Calculated properties

We ran vdW-DF2 on the lanthanum cobalt germanide LaCoGe<sub>3</sub> (space group I4mm, no. 107) and found that its net magnetic moment μ is 0.00 μB per atom. We ran r²SCAN+D3 on rocksalt YSb (space group Fm-3m, no. 225) and found that its formation energy per atom is -1.41 eV per atom. Measurements on YSb (Fm-3m) find a formation enthalpy of -53 kcal/mol (NaCl type). We ran AM05 on orthorhombic LiGaSe<sub>2</sub> and found that its lattice constant a is 6.884 Å, its lattice parameter b is 8.295 Å and its unit-cell parameter c is 6.593 Å. Measurements on it find a = 6.832, b = 8.237, c = 6.535 Å (diffraction, on the paper's own axes). We ran hybrid DFT (HSE06) on chalcopyrite CuFeS<sub>2</sub> and found that its spin moment at the Fe site is 3.70 μ_B. Experiment gives CuFeS2 (I-42d) an ordered moment of 3.85 μB (chalcopyrite, tetragonal, for Fe, powder neutron diffraction). When NaYTe<sub>4</sub>O<sub>10</sub> (space group P4<sub>2</sub>/nbc, no. 133) is calculated with DFT-PBEsol, the formation energy per atom is -1.62 eV per atom. We ran DFT (r2SCAN) on rock-salt SrTe (space group Fm-3m) and found that its lattice constant a is 6.705 Å. As measured, SrTe (Fm-3m) has a = 6.659 Å (rock-salt (B1)). We ran DD-r²SCANH on 2H-AlN (using the r²SCAN-relaxed structure) and found that its calculated smallest direct band-gap energy E<sub>g</sub>,dir is 6.65 eV. Experiment gives AlN (P63mc) a band gap of 6.2 eV (adamantine, 300 K). We ran revTPSS on Pb<sub>2</sub>NbO<sub>2</sub>(SeO<sub>3</sub>)<sub>2</sub>Cl (space group P2<sub>1</sub>, no. 4) and found that its formation energy per atom is -1.41 eV per atom. When geikielite (MgTiO<sub>3</sub>) (space group R-3, no. 148) is calculated with rev-vdW-DF2, the modulus of elasticity in shear (isotropic) is 88.7 GPa, the orientation-averaged Young's modulus is 226 GPa, the polycrystalline Poisson's ratio ν is 0.275, the C<sub>11</sub> is 323 GPa, the C<sub>12</sub> is 136 GPa and the C<sub>13</sub> is 86.9 GPa. When GdFeO3-type BaZrS<sub>3</sub> is calculated with DFT (r2SCAN), the mean atomic volume is 25.3 Å³/atom. When zincblende GaAs (space group F-43m, no. 216) is calculated with BEEF-vdW, the formation energy per atom is -0.35 eV per atom. Experimentally, it has a formation enthalpy of -71 kJ/mol, or -0.368 eV/atom (298 K). When FeOCl (space group Pmmn) is calculated with HSEsol (remark: in its own antiferromagnetic order), the net magnetic moment μ is 0.00 μB per atom. When Cs<sub>2</sub>AgSbCl<sub>6</sub> double perovskite (space group Fm-3m, no. 225) is calculated with RPBE, the formation energy per atom is -1.28 eV per atom. When orthorhombic YFeO3 (space group Pnma) (on the r2SCAN+U structure) is calculated with r²SCAN+U with independent particles and HSE06's gap, where absorption reaches 1 per μm, the calculated optical bandgap (E<sub>g</sub>^opt) is 3.74 eV. As measured, YFeO3 (Pnma) has a band gap of 2.58 eV (indirect, n-type). We ran PBE0 on B20 CoSi and found that its modulus of elasticity in shear (isotropic) is 110 GPa, its orientation-averaged Young's modulus is 281 GPa, its polycrystalline Poisson's ratio ν is 0.279, its C<sub>11</sub> is 332 GPa, its C<sub>12</sub> is 151 GPa and its C<sub>13</sub> is 151 GPa. In the lab, it shows a C11 of 345.3 GPa (single crystal, 300 K) and a C12 of 133.2 GPa (single crystal, 6.5 K, sound velocities). We ran PBE0 on the yttrium gold germanide YAuGe (space group P6<sub>3</sub>mc, no. 186) and found that its Debye characteristic temperature is 296 K. As measured, YAuGe (P63mc) has a Debye temperature of 289 K (calorimetric, T^3 term of the low-temperature specific heat).